First-principles data

Q: What does PBEsol give for PtSe2 (#205)?
A: The volume is 19.3 Å³ per atom.
As measured, PtSe2 (P-3m1) has a volume of 20.18 Å³/atom (diffraction).

Q: What does GFN1-xTB (tight binding) give for Ge (#206)?
A: The volume is 22.6 Å³ per atom.
Experimentally, Ge (Fd-3m) has a volume of 22.64 Å³/atom (298 K, diffraction).